Computed values

When Mn (I-43m) at ambient pressure is measured, the volume is 12.21 Å³/atom (298 K, diffraction). At the PET-OMat-S (machine-learned potential) level, Mn (Fmmm) (at 20 GPa) shows a cell volume per atom of 10.1 A^3/atom.
According to DFT (PBEsol), ZrTa2C2Si (P-3m1) has a cell volume per atom of 13.5 A^3/atom.